crystal & symmetry & case & functional & remark & result & measured \\
\hline
Co2(CN2)N & P-4m2 & (100) surface & r²SCAN & - & electron work function 5.1 eV & - \\
LiPaUO₆ & P321, trigonal & - & r²SCAN & - & volume per atom 13 Å³/atom & - \\
TaFe₂As₃ & P6̄m2, hexagonal & - & r²SCAN+rVV10 & - & volume per atom 16 Å³/atom & - \\
BeV₂O₆ & P2, monoclinic & - & HSE06 & - & modulus of elasticity (HSE06) 48 GPa; modulus of rigidity (G) 24 GPa; bulk modulus 17 GPa; smallest directional shear modulus 13.9 GPa & - \\
Ga₆S₁₁ & P1, triclinic & without spin polarization & r²SCAN+rVV10 & - & calculated smallest direct gap 2.36 eV & - \\
CuPI₅ & P4̄2m, tetragonal & - & r²SCAN+rVV10 & - & mass per unit volume 4.29 g cm⁻³; energy above the lowest-energy combination of other phases 183 meV per atom; cohesive energy Ec 2.07 eV per atom; density of states at the Fermi level 0.43 per eV per atom & - \\
In & I4/mmm, tetragonal & - & r²SCAN & - & volume per atom 26 Å³/atom & volume = 26.02 Å³/atom (diffraction) \\
IrWO₅ & P2₁/c, monoclinic & - & r²SCAN+rVV10 & - & calculated bandgap 0.0 eV & - \\
MgCo3Zn2 & C2/m & - & r²SCAN & the magnetic order is undecided & highest magnetic moment on any atom 1.92 Bohr magnetons; net magnetization 0.71 T; unsigned degree of spin polarisation at EF 42 %; energy advantage of parallel spin alignment over the best alternative arrangement 2 meV per magnetic atom & - \\
Mn₂TiSe₄ & Cmmm, orthorhombic & - & r²SCAN & - & volume per atom 22 Å³/atom & - \\
GaRuNbO₆ & P312, trigonal & - & r²SCAN & - & volume per atom 11 Å³/atom & - \\
Nb₂MnAl₅ & P4̄m2, tetragonal & - & r²SCAN & - & compression modulus 129 GPa & - \\
Sr₄Y₄Mn₂Fe₃Zr₃O₂₄ & Cc, monoclinic & - & HSE06 & - & calculated smallest direct gap 2.10 eV & - \\
InSbTe₂ & R3̄m, rhombohedral & - & r²SCAN+rVV10 & - & ΔEf -0.2 eV per atom & - \\
La₅Ni₂As & Cc, monoclinic & - & r²SCAN & - & volume per atom 28 Å³/atom & - \\
BaMg₂In₂N₄ & P3̄m1, trigonal & - & r²SCAN & - & volume per atom 15 Å³/atom & - \\
TiTa2AgZnSn2Ge & P4 & - & r²SCAN & - & volume per atom 19 Å³/atom & - \\
Cu₃GeO₄ & C2/m, monoclinic & - & HSE06 & the magnetic order is undecided & highest magnetic moment on any atom 0.74 Bohr magnetons; net magnetization 0.13 T; energy advantage of parallel spin alignment over the best alternative arrangement 0.0 meV per magnetic atom & - \\
MgNb₂RuSe₆ & P1̄, triclinic & - & r²SCAN+rVV10 & - & mass per unit volume 6.28 g cm⁻³; energy above the lowest-energy combination of other phases 41 meV per atom; cohesive energy Ec 4.79 eV per atom & - \\
MnAl3Ge & Cm & - & r²SCAN & - & ΔEf 0.0 eV per atom & - \\
PbCdO₂(OH)₂ & P2₁/c, monoclinic & - & HSE06 & - & calculated smallest direct gap 1.54 eV; calculated electronic band gap Eg with SOC included 1.56 eV & - \\
TaNb₂C₃ & C2/m, monoclinic & - & r²SCAN+DMFT at 600 K with a fixed double counting & - & magnetic-ion contribution to the states at the poorer edge of the DMFT gap (0 if there is no gap or a wide band sets it) 0.00 % & - \\
BaU₂O₆ & Fm3̄m, cubic & - & r²SCAN+U & - & calculated smallest direct gap 2.35 eV & - \\
Ru₄C & P3̄m1, trigonal & - & r²SCAN & - & energy above the lowest-energy combination of other phases 78 meV per atom & - \\
ScZr₂NbFe₈ & P4̄m2, tetragonal & - & r²SCAN+rVV10 & - & ΔEf -0.2 eV per atom & - \\
Er₂Fe₆Co₆P₇ & P6̄, hexagonal & - & r²SCAN & 4f moments left out & magnetization M 0.2 Bohr magnetons per atom & - \\
MnFe₄In₅O₁₅ & Cmcm, orthorhombic & - & r²SCAN+U+rVV10 & - & compression modulus 191 GPa & - \\
Hf₂Ti₃Co₈In₃ & Pm3̄m, cubic & - & r²SCAN & - & magnetization M 0.0 Bohr magnetons per atom & - \\
Ti₁₃Ga₃B₂₀ & P3̄m1, trigonal & - & r²SCAN & - & modulus of rigidity (G) 161 GPa; tensile modulus 384 GPa & - \\
TiNi4P2 & P42/mnm & - & r²SCAN & the magnetic order is undecided & magnetization M 0.1 Bohr magnetons per atom & - \\
Al₂ZrN₃ & R3m, rhombohedral & - & r²SCAN & - & calculated bandgap 0.6 eV & - \\
Mn₅Ir₃Pd₄ & P4/mmm, tetragonal & - & r²SCAN & - & volume per atom 14 Å³/atom & - \\